When hexagonal WRe4C3 (tungsten rhenium carbide) in #187 (pH: 0) is calculated with a Pourbaix diagram (r2SCAN, with tabulated energies of ions and oxides), the energy above the Pourbaix hull at pH = 0 and E = 0.3 V is 0.52 eV atom⁻¹, the dissolved plus gaseous atom fraction on an O- and H-free basis (pH = 0, E = 0.3 V) is 38 % and the V(O-containing solid products)/V(parent) at pH 0, E = 0.3 V is 2.0.